We ran PBE on a neutral missing Nb atom (VNb) in KNbO3 (potassium niobate) (Pm) (30 atoms/cell) and found that its largest atomic spin magnetic moment is 0.537 μB. When a Sb substitutional on Ge (SbGe) in Cu2CeGe2 (I4/mmm) (site fraction 1/10) is calculated with PBE, the largest atomic spin magnetic moment is 0.717 μB. When CrAgSTe (Cm) is calculated with rSCAN, the largest atomic spin magnetic moment is 3.061 μB. When MnCdS2 (R3m) is calculated with PBE (remark: not the ground state), the largest atomic spin magnetic moment is 4.327 μB. When CeB6 (cerium hexaboride) (Pm-3m) is calculated with LDA, the largest atomic spin magnetic moment is 0.475 μB. When CeB6 (Pm-3m) is measured, the ordered moment is 0.7 μB (CaB6 type, for Ce, 1.3 K). When Ni2SiO4 (Fd-3m) is calculated with PBEsol, the largest atomic spin magnetic moment is 1.552 μB. As measured, Ni2SiO4 (Pnma) has an ordered moment of 2.08 μB (for Ni, the larger of two sites' moments, at 2 K, by neutron diffraction, on a powder). When layered perovskite potassium tetrafluoromanganate(II) is calculated with PBEsol, the largest atomic spin magnetic moment is 4.126 μB. When K2MnF4 (I4/mmm) is measured, the ordered moment is 4.54 μB (K2NiF4 type, single crystal, for Mn, 4.2 K, neutron scattering). We ran PBE on the (100) surface of LaMnAs (P4/nmm) (4.0 Å film) and found that its largest atomic spin magnetic moment is 1.190 μB. We ran PBEsol+U on the (010) surface of NaCoF4 (Cmmm) (10.7 Å film) and found that its largest atomic spin magnetic moment is 3.251 μB. When AgNi (P4/mmm) is calculated with revPBE, the largest atomic spin magnetic moment is 0.321 μB. We ran PBEsol on MnBi2Se4 (P-1) (remark: not the ground state) and found that its largest atomic spin magnetic moment is 4.137 μB. Measurements on MnBi2Se4 (C2/m) find an ordered moment of 3.45 μB (single crystal, for Mn, 4.2 K, single-crystal neutron diffraction). When neutral Li in an interstitial position (Li_i) in AlScY2O6 (P-6m2) (30 atoms/cell) is calculated with PBEsol, the largest atomic spin magnetic moment is 0.179 μB. We ran LDA on a (100)-oriented film of VO2 (vanadium dioxide) (~11 Å thick, outermost O replaced by Se) (remark: doubtful) and found that its largest atomic spin magnetic moment is 0.755 μB. We ran r2SCAN on In substituting for Pb in Pb2HfTiO6 (I4mm) (1 in 8) (remark: doubtful) and found that its largest atomic spin magnetic moment is 0.176 μB. We ran r2SCAN on a neutral Y vacancy (site 2 of 2) in YScAlN3 (P1) (24-atom cell) (remark: doubtful) and found that its largest atomic spin magnetic moment is 0.465 μB. When IrK4O4 (I4/m) is calculated with PW91, the largest atomic spin magnetic moment is 1.567 μB. We ran r2SCAN on a neutral missing Zn atom (VZn) in ordered Cd0.5Zn0.5O (P-4m2) (32 atoms/cell) and found that its largest atomic spin magnetic moment is 0.228 μB. When the (100) surface of GdPd2P2 (I4/mmm) (4.1 Å film) is calculated with PBE, the largest atomic spin magnetic moment is 6.862 μB. When rhombohedral Cr2S3 (R-3) is calculated with r2SCAN, the largest atomic spin magnetic moment is 2.882 μB. Experimentally, it has an ordered moment of 1.82 μB (β, for Cr, 4.2 K, Cr III site). We ran PBE on GdScO3 (gadolinium scandate) (P-3m1) and found that its largest atomic spin magnetic moment is 6.743 μB. We ran PBE+U on AlFeLa2O6 (R-3) and found that its largest atomic spin magnetic moment is 4.261 μB. We ran PBEsol on a neutral missing Mn atom (VMn) in a sheet of H2MnO2 (35 atoms/cell) (remark: not the ground state; doubtful) and found that its largest atomic spin magnetic moment is 4.479 μB. We ran HSE03 on Ni3CoO4 (Cmmm) and found that its largest atomic spin magnetic moment is 2.634 μB. When an In substitutional on Sn (InSn) (4-fold site) in spinel tin nitride (site fraction 1/12) is calculated with TPSS, the largest atomic spin magnetic moment is 0.095 μB.